Computed values

In experiments on BeI2 (Ibam), the volume is 34.29 Å³/atom (diffraction). PBE+D3(BJ) predicts that α-BeI2 has a mean atomic volume of 33.4 Å³ per atom.

In experiments on TiCu (P4/mmm), the volume is 14.08 Å³/atom (diffraction). PBEsol predicts that B2 TiCu in #221 has a mean atomic volume of 14.1 Å³ per atom.